Computed values

GaSBr [Pmmn], -1.2% uniaxial strain along [010]; PBE+D3(BJ); volume 22.8 Å³ per atom
TiTaSi4 [F222, no. 22]; DFT-r2SCAN (remark: doubtful: it includes the strain energy of another functional's geometry); energy of formation -0.48 eV per atom
InAl2P3 [Cmc21]; DFT-PBE; volume 22.5 Å³ per atom
TaVO5 [Pm, no. 6]; PET-OMAD-S (machine-learned potential); volume 12.4 Å³ per atom [experiment: TaVO5 (Pnma): volume = 16.19 Å³/atom (diffraction)]